DFT results

1. Al2Sn [Pnnm, no. 58]: DFT-PBE DOS within ~0.2 eV of E_F 0.479 states/eV per atom
2. orthorhombic niobium oxyphosphate [Pnma, no. 62], -1% strain applied along the [100] axis: DFT-PBEsol mean atomic volume 14.6 Å³ per atom [experimental value: unstrained NbPO5 (Pnma): volume 14.25 Å³/atom (diffraction)]
3. NiCoMn2 [Pmmm, no. 47], under 4 GPa: rVV10 magnetic moment per atom 0.05 Bohr magnetons per atom
4. V4NiSr5O14 [P1, no. 1]: PBE+U formation energy per atom -2.75 eV atom⁻¹
5. LaTiSr2O6 [Fm-3m, no. 225]: DFT (LDA) mean atomic volume 14.5 Å³ per atom
6. ordered Ta0.5Nb0.5Sb [Imm2, no. 44]: revPBE calculated energy band gap 0.00 eV
7. In5GaP3As3 [P3m1, no. 156]: PET-OMat-S (machine-learned potential) C44 25.04 GPa, Poisson's ratio (Voigt–Reuss–Hill average) 0.269, Vickers hardness H_V from an empirical formula 4.402 GPa, speed of sound (longitudinal, polycrystalline) 4.332 km s⁻¹, transverse acoustic velocity v_T in polycrystalline form 2.436 km s⁻¹, Θ_D (elastic) 268.7 K
8. ordered Sr0.5Ca0.5F2 [P4/mmm, no. 123]: PET-MAD-S 1.6 (machine-learned potential) total-energy difference E − E(ordered R-3m) -0.039 meV/atom
9. Cu2Ag3Co [P4mm, no. 99], under 1.5 GPa: DFT-PBE DOS within ~0.2 eV of E_F 0.729 states/eV per atom, spin polarization near E_F -58.08 %, maximum local spin moment 1.641 μ_B
10. ordered Hf0.6Zr0.4N [R-3m, no. 166]: MACE-MPA-0 (machine-learned potential) bulk elastic modulus 264 GPa
11. SnHfSr2O6 [I4/m, no. 87]: DFT-PBE (remark: doubtful: it includes the strain energy of another functional's geometry) formation energy per atom -2.76 eV atom⁻¹
12. AlSc2YN4 [Pm, no. 6], lattice fixed to that of YGa2AlN4: DFT-PBEsol hole effective mass m_h* harmonically averaged over directions 1.543 m₀
13. BiSb3Te6 [Cm]: PBE+D3(BJ) minimum first-shell coordination distance d_min of Bi 3.069 Å, first-shell Bi bond distance (max.) 3.204 Å
14. Sn2CO6 [C222, no. 21]: DFT-PBE (remark: doubtful) hole effective mass m_h* harmonically averaged over directions 5.200 m₀
15. MoAg6 [Fm-3m], -1.5% uniaxial strain along [111]: EAM (force field) mean atomic volume 18.9 Å³ per atom
16. ordered Ge1.5Si1.5N4 [R3, no. 146], +1.5% strain applied along the [0001] axis: HSE06@PBE calculated minimum direct band gap 4.573 eV
17. BiAlO3 [R3m]: DFT-PBE conduction-band effective mass 0.31 m₀
18. BiAl10InBa10 [Pmm2, no. 25]: DFT (r2SCAN) DOS within ~0.4 eV of E_F 0.452 states/eV per atom
19. PbGe2Te2Se [P1, no. 1]: DFT-PBEsol mean atomic volume 27.5 Å³ per atom
20. Pb3CuZr5 [P63/mcm, no. 193], biaxially strained by +1% in the (10-10) plane: DFT (LDA) DOS within ~0.4 eV of E_F 0.807 states/eV per atom
21. AlGaY2O6 [R3, no. 146]: DFT-PBEsol (remark: doubtful) hole effective mass m_h* harmonically averaged over directions 1.084 m₀
22. HfCrN2 [P4/mmm, no. 123]: DFT (r2SCAN) magnetic moment per atom 0.76 Bohr magnetons per atom
23. Ir5Y [P6/mmm, no. 191]: DFT (r2SCAN) (remark: without LO-TO splitting) highest optical phonon frequency at Γ 214 1/cm
24. ordered Sc0.75In0.25N [Pm-3m, no. 221]: DFT-PBEsol Poisson's ratio (Voigt–Reuss–Hill average) 0.217, speed of sound (longitudinal, polycrystalline) 8.528 km s⁻¹, transverse acoustic velocity v_T in polycrystalline form 5.129 km s⁻¹, Θ_D (elastic) 745.7 K
25. Ta3As5 [Pmmm, no. 47], under 8 GPa: DFT-PBE mean atomic volume 16.4 Å³ per atom
26. WMoS4, sheet, -1% biaxial strain in its plane: MACE-MPA-0+D3(BJ) (machine-learned potential) (remark: without LO-TO splitting) highest optical phonon frequency at Γ 459 1/cm
27. InGaPAs [Pmm2], -0.5% biaxial strain in the (100) plane: PBE+D3(BJ) mean atomic volume 24.4 Å³ per atom
28. germanium (Ge), 2D form: PBE+D3(BJ) work function φ 4.69 eV
29. tungsten trioxide (WO3) [Pm-3m, no. 221], under biaxial strain of +1.6% in the (110) plane, other dimensions fixed: GW (G₀W₀@PBE) calculated energy band gap 1.02 eV [experimental value: WO3 (P21/c): band gap 2.6 eV (n-type)]
30. ordered Sc0.5Al0.5N [R-3m, no. 166]: DFT-PBE (remark: without LO-TO splitting) highest optical phonon frequency at Γ 726 1/cm
31. AuScTe2 [P-3m1]: DFT (LDA) calculated energy band gap 0.00 eV
32. Hf3SiO8 [Immm, no. 71], biaxially strained by -2.25% in the (100) plane: HSE06@PBE calculated minimum direct band gap 4.652 eV